Relaxed structures from a DFT study of H on N's site in GaN (P63mc)

They can include metastable forms and reference structures, such as a clean host or a free molecule. Learned potentials proposed many of the starting structures, and made any amorphous part.

A periodic cell (Ga36HN35), relaxed in r2SCAN with forces of up to 0.20 eV/Å left:
72
Lattice="9.5516 0 0 4.7758 8.2719 0 0 0 10.3689" pbc="T T T"
Ga 6.39 1.857 0.014
Ga 4.78 4.614 0.013
Ga 7.977 4.578 0.034
Ga 11.148 4.584 0.048
Ga 6.415 7.342 0.001
Ga 9.573 7.356 0.016
Ga 12.757 7.38 0.042
H 10.003 1.1 1.28
N 3.162 1.855 1.942
N 6.329 1.887 1.961
N 4.724 4.631 1.962
N 7.924 4.611 1.972
N 11.071 4.568 1.997
N 6.403 7.312 1.958
N 9.557 7.366 1.965
N 12.755 7.479 1.998
Ga 1.634 0.871 2.564
Ga 4.778 0.923 2.599
Ga 3.141 3.698 2.604
Ga 6.325 3.723 2.606
Ga 7.992 6.416 2.617
Ga 4.765 6.471 2.6
Ga 11.147 6.458 2.614
Ga 8.002 1.131 2.673
Ga 9.421 3.537 2.677
N 1.568 0.937 4.513
N 4.77 0.932 4.547
N 7.943 0.938 4.626
N 3.174 3.7 4.553
N 6.356 3.702 4.563
N 9.545 3.715 4.639
N 4.769 6.449 4.551
N 7.969 6.449 4.565
N 11.149 6.452 4.564
Ga 3.184 1.863 5.158
Ga 6.349 1.867 5.206
Ga 9.54 1.869 5.209
Ga 4.766 4.616 5.199
Ga 7.949 4.617 5.22
Ga 11.139 4.621 5.21
Ga 6.365 7.354 5.167
Ga 9.559 7.368 5.203
Ga 12.735 7.367 5.2
N 3.209 1.853 7.104
N 6.38 7.332 7.112
N 9.572 1.829 7.164
N 6.368 1.853 7.155
N 4.777 4.606 7.154
N 7.963 4.591 7.174
N 11.146 4.603 7.171
N 12.738 7.349 7.157
N 9.564 7.356 7.158
Ga 1.643 0.898 7.702
Ga 4.784 0.925 7.782
Ga 7.955 0.917 7.76
Ga 3.187 3.682 7.786
Ga 6.365 3.686 7.801
Ga 9.559 3.673 7.792
Ga 4.782 6.444 7.791
Ga 7.971 6.431 7.789
Ga 11.154 6.436 7.815
N 1.721 0.866 9.614
N 4.816 0.921 9.735
N 7.971 0.927 9.722
N 3.194 3.684 9.741
N 6.373 3.691 9.749
N 8.001 6.41 9.739
N 4.796 6.458 9.747
N 9.574 3.624 9.776
N 11.17 6.428 9.774
Ga 9.652 1.738 10.177
Ga 3.224 1.842 10.348

A periodic cell (Ga36HN35, charge +1, atomic moments summing to 0.6 μB), relaxed in r2SCAN with forces of up to 0.15 eV/Å left:
72
Lattice="9.5516 0 0 4.7758 8.2719 0 0 0 10.3689" pbc="T T T"
Ga 4.784 4.596 0
Ga 7.971 4.583 0.002
Ga 11.157 4.582 0.012
Ga 9.571 7.35 0
Ga 12.756 7.349 0.004
N 3.198 1.85 1.933
N 6.356 1.865 1.94
N 7.93 4.616 1.95
N 6.377 7.317 1.932
H 9.581 1.824 1.953
N 4.754 4.604 1.954
N 11.11 4.566 1.971
N 9.563 7.355 1.955
N 12.752 7.395 1.967
Ga 1.687 0.847 2.543
Ga 4.78 0.911 2.599
Ga 3.175 3.683 2.605
Ga 6.35 3.701 2.603
Ga 4.778 6.432 2.601
Ga 7.977 6.436 2.602
Ga 11.142 6.431 2.606
Ga 7.846 0.922 2.668
Ga 9.478 3.748 2.68
N 1.581 0.933 4.484
N 4.788 0.924 4.543
N 3.189 3.686 4.548
N 4.782 6.437 4.545
N 7.973 6.442 4.548
N 7.967 0.926 4.575
N 6.374 3.686 4.551
N 9.559 3.703 4.602
N 11.158 6.441 4.551
Ga 3.193 1.849 5.164
Ga 6.364 1.859 5.206
Ga 9.562 1.855 5.191
Ga 4.782 4.6 5.193
Ga 7.952 4.612 5.215
Ga 11.164 4.611 5.211
Ga 12.749 7.346 5.202
Ga 6.372 7.354 5.167
Ga 9.566 7.357 5.194
N 3.203 1.834 7.113
N 6.384 1.836 7.15
N 9.574 1.826 7.14
N 4.785 4.591 7.141
N 6.383 7.338 7.114
N 9.569 7.346 7.142
N 12.745 7.346 7.149
N 7.971 4.586 7.16
N 11.153 4.592 7.161
Ga 1.628 0.898 7.734
Ga 4.79 0.911 7.769
Ga 7.975 0.911 7.768
Ga 3.196 3.67 7.775
Ga 6.373 3.676 7.786
Ga 9.565 3.665 7.782
Ga 4.789 6.427 7.774
Ga 7.977 6.428 7.774
Ga 11.155 6.428 7.796
N 1.68 0.871 9.682
N 4.815 0.912 9.723
N 7.994 0.918 9.746
N 3.196 3.673 9.73
N 6.378 3.679 9.735
N 4.791 6.432 9.729
N 7.995 6.414 9.725
N 9.57 3.634 9.769
N 11.165 6.423 9.753
Ga 9.644 1.766 10.246
Ga 3.231 1.838 10.342
Ga 6.4 7.316 10.348
Ga 6.391 1.847 10.353
